First-principles data

Hf$_2$Zr$_2$C$_2$SO (P2/m)
functional: SevenNet-l3i5 (machine-learned potential)
average volume per atom: 14.0 Å^3/atom

NiAs-type VS (P63/mmc)
functional: vdW-DF2
average volume per atom: 14.7 Å^3/atom
measured: volume = 14.21 Å³/atom (diffraction)

sphalerite-type cadmium selenide
functional: hybrid DFT (HSE06)
average volume per atom: 29.0 Å^3/atom
measured: CdSe (P63mc): volume = 28.05 Å³/atom (diffraction)

Ti$_3$Pd$_4$Sb$_4$ (I$\bar{4}$2m)
functional: hybrid DFT (HSE06)
average volume per atom: 20.8 Å^3/atom

Be$_2$Si$_2$As$_3$P (Pm)
functional: hybrid DFT (HSE06)
average volume per atom: 18.3 Å^3/atom

BiSb$_3$Se$_8$ (P1)
functional: PET-MAD-S 1.6+D3(BJ) (machine-learned potential)
average volume per atom: 28.4 Å^3/atom

Mg$_3$Zn$_2$In (P4/mmm)
functional: DFT (r2SCAN)
average volume per atom: 19.2 Å^3/atom

AlIn$_3$Se$_4$ (Cm)
functional: DFT (LDA)
average volume per atom: 27.5 Å^3/atom

La$_4$NP$_2$Bi (Cmcm)
functional: MACE-MPA-0 (machine-learned potential)
average volume per atom: 28.7 Å^3/atom

Sn6Se2S3 (C2)
functional: PET-OMAD-S (machine-learned potential)
average volume per atom: 24.5 Å^3/atom

Y2Zr2O7 (C2/m)
functional: DFT (PBEsol)
average volume per atom: 16.1 Å^3/atom

BaAgSi (P6$_3$/mmc)
functional: r²SCAN+SOC
average volume per atom: 28.0 Å^3/atom

Rb4HfTe4 (I-42m)
functional: hybrid DFT (HSE06)
average volume per atom: 46.7 Å^3/atom

Ba$_3$Mg$_3$In$_2$Ga (P$\bar{6}$2m)
functional: PET-MAD-S 1.6 (machine-learned potential)
average volume per atom: 32.6 Å^3/atom

Fe$_4$InAl$_3$ (Pmmm)
functional: PET-OMat-S (machine-learned potential)
average volume per atom: 12.8 Å^3/atom

Cs$_4$AgBr$_3$ (Cmmm)
functional: hybrid DFT (HSE06)
average volume per atom: 51.8 Å^3/atom

In2AlAsSb2 (P1)
functional: DFT (r2SCAN)
average volume per atom: 30.8 Å^3/atom

Rb$_2$TeO$_2$F$_4$ (I4/m)
functional: hybrid DFT (HSE06)
average volume per atom: 20.3 Å^3/atom

Rh$_4$Co$_5$ (I4/mmm)
functional: DFT (PBEsol)
average volume per atom: 11.9 Å^3/atom

HfP$_2$O$_6$Cl$_2$ (P$\bar{3}$m1)
functional: r²SCAN+D3(BJ)
average volume per atom: 15.5 Å^3/atom

K$_2$PtSe$_2$ (C2/m)
functional: PET-OMAD-S (machine-learned potential)
average volume per atom: 26.4 Å^3/atom

Rb$_2$ZrCl$_2$I$_4$ (C2/m)
functional: DFT (PBEsol)
average volume per atom: 36.7 Å^3/atom

MgZrPd2 (Cmcm)
functional: DFT (r2SCAN)
average volume per atom: 17.9 Å^3/atom

PbSn$_5$Te$_6$ (C2/m)
functional: DFT (r2SCAN)
average volume per atom: 32.8 Å^3/atom

Li$_2$CdSiS$_4$ (I$\bar{4}$)
functional: PET-OMAD-S+D3(BJ) (machine-learned potential)
average volume per atom: 19.6 Å^3/atom

U$_4$B$_3$C$_5$ (Pmm2)
functional: DFT (r2SCAN)
average volume per atom: 11.6 Å^3/atom

Ta$_2$WMn (Pmma)
functional: DFT (PBEsol)
average volume per atom: 15.3 Å^3/atom

Mn4Co8PbSb3 (Pm-3m)
functional: DFT (r2SCAN)
average volume per atom: 13.5 Å^3/atom

Al2GaInB2Sb6 (P1)
functional: SevenNet-0 (machine-learned potential)
average volume per atom: 26.1 Å^3/atom

Ba2YInAg2S2Se4 (C2/m)
functional: DFT (r2SCAN)
average volume per atom: 25.8 Å^3/atom

Zr$_5$TiC$_6$ (C2/m)
functional: DFT (r2SCAN)
average volume per atom: 12.6 Å^3/atom

Y$_4$Ni$_6$TlInGe$_8$ (I$\bar{4}$2m)
functional: HSE12
average volume per atom: 17.1 Å^3/atom